Calculations on Co2MnAl in Fm-3m with r2SCAN yield a magnetic moment per atom of 1.0 μB per atom. In experiments on it, the saturation moment per atom is 1.018 μB.
With r2SCAN, we obtain for a (31-1)-oriented Sc5Zr2B13 surface in Pm a specific surface energy of 2.3 J m⁻².
Calculations on Ta4InGaSnC2 in P3m1 with a learned potential, on a structure that the potential relaxed and DFT didn't yield a V_MLIP (MLIP-relaxed geometry, not DFT-relaxed) of 15.83 Å3/atom, a MLIP formation energy (MLIP-relaxed structure, no DFT relaxation) of -0.488 eV per atom and a ΔE_MLIP vs. competing phases (MLIP-relaxed, not DFT-relaxed) of 29 meV per atom.
Calculations on the (132) surface of SnSi9 in I-4 with r2SCAN (remark: may be polar) yield a specific surface energy of 1.5 J m⁻².
With LDA, we obtain for Pd7Te2 in R-3 a volume per atom of 16 Å3/atom.
Calculations on V3O5 (trivanadium pentoxide) in P-1 with r2SCAN+U yield a modulus of rigidity of 92 GPa and an elastic modulus of 241 GPa.
Calculations on MgHg2ZnSe4 in I-42m with G0W0 from r2SCAN (with r2SCAN's spin-orbit coupling added) yield a calculated minimum direct band gap (G0W0+SOC) of 1.32 eV and a calculated difference between the direct and fundamental band gaps (G0W0+SOC) of 0.00 eV.
With HSE06, we obtain for BaB2O4 (BBO) in Pbcn a calculated Eg of 6.6 eV. When BaB2O4 (R3c) is measured, the band gap is 6.2 eV (direct).
With r2SCAN+rVV10, we obtain for Li3GdN2 in Ia-3 a volume per atom of 12 Å3/atom.
With r2SCAN, we obtain for ScCuSn in P63mc a modulus of rigidity of 62 GPa and an elastic modulus of 152 GPa.
With HSE06, we obtain for Ag3AsSe4 in Pmn21 a calculated smallest direct band-gap energy Eg,dir of 0.96 eV.
Calculations on K6Bi2O in C2/c with r2SCAN+rVV10 yield a B0 of 15 GPa.
Calculations on Cu2Ni2Mo3O12 in Pnma with r2SCAN yield a largest atom-resolved magnetic moment of 1.60 μB, a magnetisation μ0M of 0.00 T and an energy gain of the FM state over the most stable alternative spin configuration of -9 meV per magnetic atom.
With r2SCAN+rVV10, we obtain for a (102)-oriented As15Te2S16Br15 surface in P1 a specific surface energy of 0.1 J m⁻².
With r2SCAN+rVV10, we obtain for TlIn2(BO3)3 in C2/c a theoretical density of 6.30 g cm⁻³, a formation energy with respect to competing phases of 0 meV per atom and a cohesive energy Ec of 5.59 eV per atom.
With r2SCAN+U+rVV10, we obtain for RbFe(CO3)(SeO3) in R3 a magnetic moment per atom of 0.0 μB per atom.